Computed values

Within r²SCAN, Au3Zn [Cmce] is found to have a mean atomic volume of 16.6 Å^3/atom. In the lab, it shows a volume of 16.26 Å³/atom (diffraction).
ZnBeTe2 [P-4m2] was studied in r²SCAN, where its mean atomic volume equals 25.6 Å^3/atom.